Computed values

W2MoSi6(100) surface [Fmmm, No. 69], 6.8-Å-thick slab by PBE => DOS within ~0.2 eV of E_F 0.684 states/eV per atom
zincblende carborundum(110) surface, 7.7 Å film with H-terminated surfaces by LDA => valence band maximum below the vacuum level 5.3 eV
La2ScInO6(010) surface [P2_1/c, No. 14], 11.7-Å-thick slab by r2SCAN+rVV10 (remark: doubtful: it includes the strain energy of another functional's geometry) => surface energy γ 1.4 J/m²
Ta2O5 (ditantalum pentoxide) [Cmmm, No. 65], (010) slab, 6.5-Å-thick slab by LDA => CBM depth below vacuum 4.1 eV [experimental value: Ta2O5 (phase not stated): electron affinity = 3.3 eV]
In3NAs2(100) surface [I-4m2, No. 119], 4.1-Å-thick slab by PET-MAD-S 1.6 (machine-learned potential) => surface energy γ 0.5 J/m²
ordered Ta2.5Nb0.5Sb [P-4m2, No. 115] by r2SCAN => volume per atom 18 A^3/atom
LiInTe2 (lithium indium ditelluride) [P3m1, No. 156] by PET-OMat-S (machine-learned potential) => Hill-averaged shear modulus G_H 8.84 GPa, E_Hill 23.23 GPa, C11 42.37 GPa, C12 22.28 GPa, C13 8.94 GPa, C33 29.40 GPa
ZrCrN2 [P-6m2, No. 187] by TPSS => total magnetic moment per atom 0.5 μB per atom
rock-salt ZnO [Fm-3m], (001) surface, 19.2 Å film by HSE06@PBE => valence band maximum below the vacuum level 6.5 eV [experimental value: ZnO (P63mc): ionisation energy = 7.92 eV]
MgPbO2 [P4mm], sheet, 2 layers by LDA (remark: doubtful) => valence band maximum below the vacuum level 4.5 eV
Si2GeO6 [C222, No. 21] by r2SCAN (remark: doubtful: the cell and its end members may not have kept one structure) => alloy formation enthalpy from the P6222 parent compounds SiO2 and GeO2 3.122 meV atom⁻¹
HfRuP [P31m, No. 157] by LAK => DOS within ~0.4 eV of E_F 0.441 states/eV per atom
RuCuAl4 [I422], Ga substituting for Al, 1 in 16 by PET-OMat-S (machine-learned potential) => ΔE_sub 0.2 eV
hexagonal graphite (carbon), 2D form, 2 layers thick by rev-vdW-DF2 => average nearest-neighbor distance 1.423 Å, thickness between the outermost atoms 3.341 Å, mean interlayer distance 3.340 Å
ScInAlN3 [P3m1, No. 156], neutral vacant aluminum site, periodic cell with 24 atoms by HSE06 (remark: doubtful: the moment doesn't fit the electron count, so bands are partly filled on this k-mesh) => theoretical width of the largest electronic gap close to E_F 1.542 eV, theoretical occupied-unoccupied gap 0.000 eV, net spin magnetization integrated over the cell 1.999 Bohr magnetons, maximum spin magnetic moment on a single atom 0.428 Bohr magnetons
ordered Cd0.5Zn0.5O [Pmn2_1, No. 31], neutral vacant zinc site, 32-site supercell, all Δμ = 0 relative to the elemental phases by PBEsol => energy of formation 5.7 eV
Hf3Cu4Ge2 [P-62m, No. 189], neutral vacant copper site (9-fold site), 27-site supercell, all Δμ = 0 relative to the elemental phases by LDA => energy of formation 1.1 eV
ordered Ge0.5Si0.5O2(110) surface [I4_1md, No. 109], 8.6-Å-thick slab by HSE06@PBE => theoretical minimum direct band gap 4.874 eV
NiClI [R3m, No. 160], 2D form, 1-layer-thick film by HSE03 (remark: doubtful) => CBM depth below vacuum 3.7 eV
LiAg3 [P6_3/mmc, No. 194] by r2SCAN => formation enthalpy -0.1 eV/atom
MoSeTe [Pm] by PET-OMat-S (machine-learned potential) (remark: doubtful: it includes the strain energy of another functional's geometry) => formation enthalpy -0.4 eV/atom
CaPtSi3 [I4mm], Sr substituting for Ca, 1 in 5 by r2SCAN => DOS within ~0.4 eV of E_F 0.270 states/eV per atom
MgO2 (magnesium dioxide) [R-3m, No. 166] by PBE => theoretical width of the largest electronic gap close to E_F 2.466 eV, theoretical occupied-unoccupied gap 2.466 eV [experimental value: MgO2 (Pa-3): optical gap = 4.41 eV (nanostructure, UV-Vis absorption)]
beta-trisilicon tetranitride(0001) surface, 7.3-Å-thick slab by LDA => CBM depth below vacuum 4.3 eV [experimental value: Si3N4 (amorphous): electron affinity = 2.1 eV]
CoNiSi4(101) surface [P4/mmm, No. 123], 9.2-Å-thick slab by WC => DOS within ~0.2 eV of E_F 0.223 states/eV per atom
ordered KCl0.5Br0.5(11-20) surface [R-3m, No. 166], 8.8-Å-thick slab by HSE06 => theoretical E_gap 5.3 eV
IrCuAl4 [I422] by PBE => cell parameter a 6.075 Å, cell parameter along the c axis 5.008 Å, D_calc 6.536 g/cm3, average nearest-neighbor distance 2.569 Å, shortest interatomic distance 2.504 Å
α-quartz SiO2 [P3121], (0001) surface, 5.5 Å film by PBEsol => CBM depth below vacuum 4.8 eV [experimental value: SiO2 (amorphous): electron affinity = 0.9 eV (298 K)]
Zr3Ru3V2Si [P-6, No. 174] by r2SCAN (remark: doubtful: the cell and its end members may not have kept one structure) => alloy formation enthalpy from the P-62m parent compounds ZrRuSi and ZrRuV 27.93 meV atom⁻¹
InAl2P2As [P3m1, No. 156], neutral vacant arsenic site, 24-site supercell, all Δμ = 0 relative to the elemental phases by PBEsol (remark: doubtful) => energy of formation 1.9 eV
SrSiN2(010) surface [P2_1/c, No. 14], 10.9-Å-thick slab by PBEsol => average nearest-neighbor distance 1.907 Å, separation of the film's two opposite outermost atomic planes 9.429 Å, shortest interatomic distance 1.639 Å
ordered In0.8Al0.2P0.6As0.4 [R3m, No. 160] by PET-OMAD-S+D3(BJ) (machine-learned potential) => C44 25.31 GPa, Poisson's ratio (Voigt–Reuss–Hill average) 0.309, Vickers hardness predicted by an empirical model 4.455 GPa, isotropic aggregate V_P 4.670 km s⁻¹, aggregate shear-wave velocity V_S 2.453 km s⁻¹, Debye temperature derived from elastic moduli 280.5 K